First-principles data

Formula & Space group & measured & Functional & Formation energy from the elements [eV per atom] \\
\hline
NaLuF4 & P-3 & - & DFT (r2SCAN) & -3.95 \\
BeO & F-43m & BeO (P63mc): formation enthalpy -609.4 kJ/mol (298 K, Kubaschewski thermochemical tables) & DFT (r2SCAN) & -2.97 \\
Na2TaNbO4 & P-3m1 & - & DFT (r2SCAN) & -2.45 \\
Li16Cu5Al11 & F-43m & - & DFT (PBEsol) & -0.20 \\
MnTe & F-43m & MnTe (P63/mmc): formation enthalpy -26.6 kcal/mol (298 K, calorimetry) & DFT (r2SCAN) & -0.59 \\
KUS3 & I4/mcm & - & DFT (r2SCAN) & -1.64 \\
LiAg3Si2O6 & P2_1 & - & r²SCAN+rVV10 & -1.86 \\
LaAuPbO & P4/nmm & - & optB86b-vdW & -1.58 \\
Ga4SiO8 & C2/m & - & DFT (r2SCAN) & -2.24 \\
bcc SF6 & - & - & rev-vdW-DF2 & -1.78 \\
Fe2CoNi & Fm-3m & - & DFT (r2SCAN) & -0.08 \\
MgTi2O4 & P41 & - & r²SCAN+U & -3.13 \\
TlMn2InTe4 & Ima2 & - & r²SCAN+rVV10 & -0.44 \\
ZnTiO3 & P2_1/c & ZnTiO3 (R-3): formation enthalpy -309.1 kcal/mol (298 K) & r²SCANh & -2.65 \\
YZr6N8 & Fm-3m & - & DFT (r2SCAN) & -1.78 \\
MgNbB4 & Pmma & - & DFT (r2SCAN) & -0.53 \\